Computed values

Crystal & Symmetry & System & Method & Result & measured \\
\hline
HfPd$_{2}$ & - & (110)-oriented slab, ~10 Å thick & GGA-PBE & cell parameter a 4.851 angstrom; b 8.760 angstrom; average nearest-neighbor distance ⟨d$_{NN}$⟩ 2.721 angstrom; out-of-plane distance between the outermost atoms 7.125 angstrom & - \\
TiSSe & - & Cl-on-Se substitution in a sheet, 1 of 12 replaced & GGA-PBE & cell parameter a 3.477 angstrom; out-of-plane distance between the outermost atoms 3.010 angstrom; doped-site bond distance d$_{avg}$, averaged over the 3 nearest neighbours 2.590 angstrom; per-atom area change ΔA/A$_{0}$ 0.113 % & - \\
MgZnO$_{2}$ & P3m1 & Bi-on-Mg substitution, 1 of 9 replaced & GGA-PBE & cell parameter a 3.348 angstrom; lattice parameter c 5.274 angstrom; doped-site bond distance d$_{avg}$, averaged over the 4 nearest neighbours 2.263 angstrom; lattice volume change on a per-atom basis 4.247 % & - \\
HfPtSe$_{2}$Te$_{2}$ & - & 2D sheet & GGA-PBEsol & cell parameter a 3.780 angstrom; b 6.232 angstrom; out-of-plane distance between the outermost atoms 3.639 angstrom & - \\
tetragonal WSi2 & I4/mmm & - & GGA-PBE & cell parameter a 3.228 angstrom; lattice parameter c 7.864 angstrom; ρ 9.729 g/cm3; average nearest-neighbor distance ⟨d$_{NN}$⟩ 2.611 angstrom; separation of the closest pair of atoms 2.603 angstrom & a = 3.212, c = 7.835 Å (MoSi2 type), density 9.75 g/cm³ (MoSi2 type (C11b), X-ray density) \\
C15 HfZn2 & Fd-3m & Sc substituting for Hf, 1 in 8 & GGA-PBEsol & cell parameter a 7.230 angstrom; doped-site bond distance d$_{avg}$, averaged over the 16 nearest neighbours 3.038 angstrom; lattice volume change on a per-atom basis 0.265 % & - \\
Ga$_{2}$AlSb$_{3}$ & P3m1 & Mg-on-Al substitution (site 1 of 2), 1 of 6 replaced & GGA-PBE & cell parameter a 4.386 angstrom; lattice parameter c 21.78 angstrom; doped-site bond distance d$_{avg}$, averaged over the 4 nearest neighbours 2.787 angstrom; lattice volume change on a per-atom basis 0.663 % & - \\
VO & R$\bar{3}$m & Mo-on-vanadium substitution, 1 of 16 replaced & GGA-PBE & cell parameter a 3.198 angstrom; lattice parameter c 6.545 angstrom; doped-site bond distance d$_{avg}$, averaged over the 6 nearest neighbours 2.205 angstrom; lattice volume change on a per-atom basis 0.526 % & - \\
PbGeSi$_{14}$ & P$\bar{4}$2m & In-on-Si substitution (site 5 of 5), 1 of 28 replaced & GGA-PBE & cell parameter a 5.571 angstrom; lattice parameter c 11.38 angstrom; doped-site bond distance d$_{avg}$, averaged over the 4 nearest neighbours 2.590 angstrom; lattice volume change on a per-atom basis 1.793 % & - \\
Co$_{2}$AlSi$_{2}$ & P$\bar{3}$m1 & Fe-on-Al substitution, 1 of 6 replaced & GGA-PBE & cell parameter a 3.923 angstrom; lattice parameter c 4.631 angstrom; doped-site bond distance d$_{avg}$, averaged over the 6 nearest neighbours 2.367 angstrom; lattice volume change on a per-atom basis -0.231 % & - \\
MoGeSi & I4mm & Pb substituting for Ge, 1 in 9 & GGA-PBE & cell parameter a 3.301 angstrom; lattice parameter c 8.190 angstrom; doped-site bond distance d$_{avg}$, averaged over the 10 nearest neighbours 2.790 angstrom; lattice volume change on a per-atom basis 2.753 % & - \\
TiSi & Cmmm & Hf-on-Ti substitution, doped with 12.5% hafnium & r²SCAN & cell parameter a 3.673 angstrom; b 4.228 angstrom; lattice parameter c 3.813 angstrom; doped-site bond distance d$_{avg}$, averaged over the 12 nearest neighbours 2.812 angstrom; lattice volume change on a per-atom basis 2.778 % & - \\
TaTe$_{4}$ & P4/mcc & - & GGA-PBEsol & cell parameter a 6.488 angstrom; lattice parameter c 6.773 angstrom; ρ 8.053 g/cm3; average nearest-neighbor distance ⟨d$_{NN}$⟩ 2.861 angstrom; average bond length from Ta to its 8 closest atoms 2.861 angstrom & a = 6.51, c = 6.81 Å (powder X-ray diffraction) \\
skippenite (Bi$_{2}$Se$_{2}$Te) & - & - & PBE+D3(BJ) & cell parameter a 4.234 angstrom; lattice parameter c 28.92 angstrom; ρ 7.807 g/cm3; average nearest-neighbor distance ⟨d$_{NN}$⟩ 2.949 angstrom; average interlayer spacing 9.639 angstrom & a = 4.183, c = 29.12 Å (skippenite), density 7.94 g/cm³ (skippenite, calculated from X-ray cell) \\
parascandolaite (KMgF$_{3}$) & - & - & GGA-PBEsol & cell parameter a 3.985 angstrom & a = 3.989 Å (cubic perovskite) \\
In$_{2}$SeS & R3m & - & PBE+D3(BJ) & cell parameter a 3.960 angstrom; lattice parameter c 24.52 angstrom & - \\